First-principles data

According to SevenNet-l3i5 (machine-learned potential), Co<sub>2</sub>PtAl<sub>2</sub> [I4/mmm] has a C<sub>44</sub> of 78.44 GPa, a Poisson's ratio ν<sub>H</sub> in the Hill approximation of 0.359, a speed of sound (longitudinal, polycrystalline) of 5.229 km/s, a polycrystalline shear wave velocity of 2.449 km/s and a Debye temperature from elastic constants of 354.3 K.
At the PBE level, Zr<sub>2</sub>OsCu [P4/mmm] (+0.8% uniaxial deformation along [110]) (remark: doubtful: the differences between the cells may be largely numerical noise or rounding) shows a density of states within about 0.2 eV of the Fermi energy of 0.809 states/eV per atom and a mean Fermi velocity ⟨v<sub>F</sub>⟩ of 3.227 10⁵ m/s.
As measured, unstrained BaSnO3 (cubic perovskite, Pm-3m) has a smallest direct gap of 3.1 eV (single crystal, optical transmission). According to PBE0@PBE, cubic BaSnO<sub>3</sub> [Pm-3m] (-1.5% uniaxial deformation along [001]) has a theoretical smallest direct gap of 3.257 eV.
According to r2SCAN, Cd<sub>2</sub>GaTaBi<sub>4</sub> [Pmm2] has a minimum optical phonon frequency ω<sub>min</sub> at the Γ point (imaginary modes negative) of 16.56 cm-1.
At the PBEsol level, HfO2 [Pca21] (at 7.5 GPa) shows a hole effective mass m<sub>h</sub>* harmonically averaged over directions of 2.066 m0.
According to PBEsol+U, LaAgTi2O6 [P4/mmm] (+1.2% biaxial strain in the (001) plane) (remark: doubtful) has a CBM effective mass of 0.71 m0.
At the PBEsol level, SiGe<sub>3</sub> [P-6m2] shows a formation enthalpy of 0.02 eV/atom.
At the PBE level, Hf<sub>2</sub>TaNbC<sub>4</sub> [C2/m] shows a density of states within about 0.2 eV of the Fermi energy of 0.301 states/eV per atom.
At the GFN1-xTB (tight binding) level, In<sub>3</sub>Al<sub>2</sub>P<sub>5</sub> [R3m] (+2.4% uniaxial deformation along [0001]) shows a volume per atom of 24.7 Å³ per atom.
According to HSE06@PBE, Cd<sub>4</sub>HgSe<sub>5</sub> [Cm] has a theoretical smallest direct gap of 1.020 eV.
At the PBEsol level, HfWN<sub>2</sub> [P-3m1] (remark: doubtful) shows a mean Fermi velocity ⟨v<sub>F</sub>⟩ of 4.077 10⁵ m/s.
Experimentally, Ho (P63/mmc) has a volume of 31.12 Å³/atom (diffraction). According to PBE, Ho [P6<sub>3</sub>/mmc] has a volume per atom of 34.4 Å³ per atom.